{"formula": "MoTa", "sg": "Cmmm", "xc": "r2SCAN+rVV10", "bulk modulus [GPa]": 240}
{"formula": "Pd2Si2Y", "sg": "I4/mmm", "case": "(103)-oriented surface", "xc": "r2SCAN+rVV10", "work function [eV]": 4.18}
{"formula": "AlBMo MAB phase", "experiment": "bulk modulus 232.9 GPa (layered orthorhombic AlBMo, ceramic, 300 K, resonant ultrasound spectroscopy)", "xc": "r2SCAN+rVV10", "bulk modulus [GPa]": 228}
{"formula": "Hf2TiN", "sg": "Immm", "case": "interstitial Ni", "xc": "r2SCAN", "binding energy of one added Ni atom [eV]": -1.59, "volume that one added Ni atom takes up [Å³]": 13.0, "change of the cell's net moment with one Ni atom added [μB]": 0.00}
{"formula": "monoclinic O4SiSr2", "case": "(10-1)-oriented surface", "xc": "r2SCAN", "adsorption energy of CO on a metal or metalloid ion [eV]": -0.28}
{"formula": "CCoNd2", "sg": "Immm", "xc": "r2SCAN", "shear modulus [GPa]": 28, "Young's modulus [GPa]": 72}
{"formula": "O3RbV", "sg": "Pbcm", "experiment": "bulk modulus 42.9 GPa (single crystal, isothermal, linear P-V fit, single-crystal XRD)", "xc": "r2SCAN+U", "bulk modulus [GPa]": 29}
{"formula": "schafarzikite-type MnO4Sb2", "xc": "r2SCAN", "bulk modulus [GPa]": 47}
{"formula": "Ba6N2SbSn", "sg": "P-6m2", "case": "(10-10)-oriented surface", "xc": "r2SCAN", "surface energy [J/m2]": 0.41}
{"formula": "Ba4Ni2Zn", "sg": "P-3m1", "xc": "PBEsol", "shear modulus [GPa]": 10, "Young's modulus [GPa]": 26}
{"formula": "AlO5Ti2", "sg": "Cmcm", "case": "(023)-oriented surface", "xc": "r2SCAN", "work function [eV]": 3.58}
{"formula": "ordered CuGaTe0.5Se1.5", "sg": "C2", "xc": "HSE06", "calculated least direct gap [eV]": 1.31, "calculated band gap with spin-orbit coupling [eV]": 1.21, "density [g/cm³]": 5.58, "energy above competing phases [meV/atom]": 14}
{"formula": "MoSiZr", "sg": "Pnma", "case": "(001)-oriented surface", "xc": "r2SCAN", "surface energy [J/m2]": 2.53}
{"formula": "Sc7NbMo12O48", "sg": "P1", "xc": "r2SCAN", "density [g/cm³]": 3.12, "energy above competing phases [meV/atom]": 25, "cohesive energy [eV/atom]": 6.12}
{"formula": "HeN16Ni48", "sg": "P312", "case": "spin-unpolarized", "xc": "r2SCAN", "density [g/cm³]": 8.10, "cohesive energy [eV/atom]": 4.53, "states at Fermi level [per eV per atom]": 0.524}
{"formula": "BaCs2Nb2O7", "sg": "Fmm2", "case": "(100)-oriented surface", "xc": "r2SCAN", "surface energy [J/m2]": 0.09}
{"formula": "GaHf", "sg": "Pnma", "xc": "r2SCAN", "formation energy [eV/atom]": -0.60}
{"formula": "AuInSe2", "sg": "R-3m", "xc": "r2SCAN+rVV10", "net magnetic moment [μB/atom]": 0.00}
{"formula": "Mg2Ag3", "sg": "I4/mmm", "xc": "r2SCAN+rVV10", "net magnetic moment [μB/atom]": 0.00}
{"formula": "BaIn5Pt2", "sg": "Immm", "xc": "r2SCAN", "volume [Å³/atom]": 24.5}
{"formula": "As4Se8Si", "sg": "F-43m", "xc": "r2SCAN+rVV10", "density [g/cm³]": 4.91, "energy above competing phases [meV/atom]": 47, "cohesive energy [eV/atom]": 3.14}
{"formula": "Al16Co7Hf6", "sg": "Fm-3m", "xc": "r2SCAN+rVV10", "calculated band gap [eV]": 0.00}
{"formula": "Ag3SbSe2S2", "sg": "C2", "case": "interstitial Ni", "xc": "the study of a defect (r2SCAN+rVV10, against HSE06's band edges)", "defect's formation energy in mid-gap, under the growth that favours it [eV]": 1.67, "interstitial's formation energy in mid-gap, from its element [eV]": 0.51}
{"formula": "InSbSe", "sg": "Pm", "xc": "r2SCAN+rVV10", "density [g/cm³]": 5.48, "energy above competing phases [meV/atom]": 17, "cohesive energy [eV/atom]": 3.12}
{"formula": "GdFeSi", "sg": "P4/nmm", "case": "(001) surface", "xc": "r2SCAN", "work function [eV]": 2.60}
{"formula": "N2Ti5", "sg": "C2/c", "case": "point defect V(N)[0], in the nitrogen-rich limit", "xc": "r2SCAN", "formation energy [eV]": 4.45}
{"formula": "C54 Si2Ti", "sg": "Fddd", "experiment": "formation enthalpy -170.9 kJ/mol (powder, high-temperature calorimetry)", "xc": "r2SCAN", "formation energy [eV/atom]": -0.52}
{"formula": "beta-B4O7Sn", "case": "(210)-oriented surface", "xc": "r2SCAN", "surface energy [J/m2]": 0.75}
{"formula": "AlK2LiP2", "sg": "Ibam", "case": "(010)-oriented surface", "xc": "r2SCAN+rVV10", "semilocal electron affinity [eV]": -0.41, "semilocal ionisation energy [eV]": 1.87}
{"formula": "InScY2", "sg": "P2_1/m", "xc": "r2SCAN", "density [g/cm³]": 5.01, "energy above competing phases [meV/atom]": 44, "cohesive energy [eV/atom]": 4.00, "states at Fermi level [per eV per atom]": 0.65}
{"formula": "CaCu3Mn2Ru2O12", "sg": "Pn-3", "xc": "r2SCAN", "formation energy [eV/atom]": -1.55}
{"formula": "AuGa2Zr", "sg": "P4/mmm", "xc": "r2SCAN+rVV10", "density [g/cm³]": 10.29, "energy above competing phases [meV/atom]": -7, "cohesive energy [eV/atom]": 4.53, "states at Fermi level [per eV per atom]": 0.33}